[LDA] Rb₂SeCl₆ in Fm3̄m, No. 225: lowest optical phonon at the zone centre (negative if imaginary) = 48.68 cm⁻¹, mean electronic relative permittivity = 4.095, long-wavelength refractive index (mean over directions) = 2.024, birefringence (extraordinary less ordinary index) = 0.000
[HSE06] Cu₃SbTe₄ in I4̄2m, No. 121: density of states within about 0.2 eV of the Fermi level = 0.113 states/eV per atom
[PBEsol] ordered AlP₀.₅Sb₀.₅ in R3m, No. 160: lowest optical phonon at the zone centre (negative if imaginary) = 69.46 cm⁻¹, mean lattice thermal conductivity at 300 K = 29.82 W/(m K), lattice thermal conductivity across the c axis at 300 K = 32.77 W/(m K), lattice thermal conductivity along the c axis at 300 K = 23.92 W/(m K), mean lattice thermal conductivity at 300 K with a single isotope of each element = 30.38 W/(m K)
[PET-OMAD-S (machine-learned potential)] Cu₃Sn in P6₃/mmc, No. 194: volume = 13.8 Å³/atom; vs expt.: Cu3Sn (Cmcm): volume 14.28 Å³/atom (293 K, diffraction)
[r²SCAN] Mg₂ZrAu₄Ge in P4/mmm, No. 123, constrained to the Mg₂ZrRh₄Ge lattice: density of states within about 0.2 eV of the Fermi level = 0.386 states/eV per atom
[HSE06] In₂AlN₃ in P6₃mc, No. 186: calculated band gap = 1.53 eV
[PET-OMAD-S (machine-learned potential)] InGa3P2Sb2 in R3m, +1.5% shear strain between [11-20] and [1-100]: energy relative to the unstrained cell = 0.496 meV/atom, shear stress = 0.397 GPa
[SCAN+rVV10] LaOsH₆ in R3̄m, No. 166, constrained to the ThOsH₆ lattice: density of states within about 0.2 eV of the Fermi level = 0.206 states/eV per atom, spin polarisation near the Fermi level = -88.48 %, largest spin moment on one atom = 0.873 μB
[MACE-MPA-0 (machine-learned potential)] TiCu₃In₂ in P4/mmm, No. 123: formation energy = 0.03 eV/atom
[r2SCAN+SOC] L12 CrPd₃, [110], [001] shear strain component = +6.75% (remark: not the ground state): density of states within about 0.2 eV of the Fermi level = 1.328 states/eV per atom, largest spin moment on one atom = 3.467 μB, largest orbital moment on one atom, in size = 0.036 μB
[PBEsol] Mg₃CuGa₃Ge₂ in P6̄2m, No. 189 (remark: without LO-TO splitting): highest zone-center phonon frequency = 237 cm-1
[GFN1-xTB (tight binding)] Al₄BAs₅ in R3m, No. 160: bulk modulus = 80 GPa
[revPBE0] Al₂SbBi in I4̄2d, No. 122: calculated smallest direct gap = 1.802 eV
[HSE06] CaGa₂S₃Se in P1, No. 1: lowest optical phonon at the zone centre (negative if imaginary) = 82.87 cm⁻¹
[WC] MgCdHg3Te5 in R3m (remark: doubtful: it includes the strain energy of another functional's geometry): formation energy = -0.29 eV/atom
[r²SCAN] RaSrPd2O6 in P3m1 (remark: doubtful): hole mass (harmonic mean over directions) = 2.926 m_e
[r²SCAN] 10H-carborundum in P3m1, No. 156, (101̄0) biaxial strain, ε = +1%: energy relative to the unstrained cell = 3.648 meV/atom, mean in-plane stress, positive in tension = 5.564 GPa
[r2SCAN+D3(BJ)+SOC] Li₂OsCl₆ in R3̄, No. 148: largest spin moment on one atom = 1.409 μB, largest orbital moment on one atom, in size = 0.462 μB
[DD-PBE0] Zn2STe in P-4m2, +0.8% uniaxial strain along [001]: calculated band gap = 1.76 eV; vs expt.: unstrained ZnS0.5Te0.5 (alloy): band gap 2.36 eV
[SevenNet-l3i5 (machine-learned potential)] α-VIr in Cmmm, -1% uniaxial strain along [100] (remark: doubtful: it relaxed to a cell whose proportions differ from the given one's by over 8%): energy relative to the unstrained cell = 0.171 meV/atom, uniaxial stress, positive in tension = -0.389 GPa
[HSE06] ordered GaP₀.₄Sb₀.₆ in I4̄m2, No. 119, constrained to the Al₅P₂Sb₃ lattice: calculated band gap = 0.77 eV; vs expt.: GaP0.4Sb0.6 (alloy, zinc blende, F-43m): band gap 1.04 eV (film, 300 K, spectroscopic ellipsometry)
[HSE12] YAuSTe in R3̄m, No. 166: bulk modulus = 67 GPa
[BEEF-vdW] K₂GeClBr₃ in Immm, No. 71: lowest optical phonon at the zone centre (negative if imaginary) = -113.3 cm⁻¹
[PET-MAD-S 1.6 (machine-learned potential)] Sc₂RhZn in P4/mmm, No. 123: formation energy = -0.76 eV/atom